crystal; symmetry; system; lab value; functional; volume [Å^3/atom]
orthorhombic MoW3S8; Imm2; -3% equibiaxial strain in (010); -; DFT-LDA; 16.1
hexagonal SiSn; P63mc; -0.5% equibiaxial strain in (0001); -; CHGNet 0.3.0 (machine-learned potential); 27.7
tetragonal Ba2TiSnO6; P4/mmm; -; -; DFT (PBE); 14.0
trigonal BAlPSb; P3m1; -; -; optB86b-vdW; 19.6
rhombohedral CuZnO2; R3m; -; -; DFT (PBEsol); 11.5
tetragonal Ag2CoSn; P4/nmm; -; -; PET-OMAD-S (machine-learned potential); 16.0
tetragonal HfZrSe4; P-4m2; -; -; PW91; 24.1
tetragonal palladium oxide; P42/mmc; -; volume = 12.23 Å³/atom (diffraction); r2SCAN meta-GGA; 12.5
tetragonal Sr2TaSnO6; P4/mmm; -; -; AM05; 14.4
trigonal TiW2; P-3m1; -; -; EAM (force field); 16.6
tetragonal InH2F; P4/mmm; -1.5% [001] uniaxial strain; -; DFT-LDA; 14.8
tetragonal Sr3HfTi2O9; P4/mmm; -1.2% [001] uniaxial strain; -; r2SCAN meta-GGA; 12.6
rhombohedral Ge9Si; R3m; -; -; GFN1-xTB (tight binding); 24.1
rhombohedral InGa2P3; R3; P = 4.5 GPa; -; DFT (PBEsol); 21.0
monoclinic sodium zinc orthosilicate; Pc; +1.2% equibiaxial strain in (001); unstrained Na2ZnSiO4 (Pc): volume = 12.51 Å³/atom (diffraction); r2SCAN meta-GGA; 12.6
cubic VNiSi; F-43m; -; -; SevenNet-0 (machine-learned potential); 13.6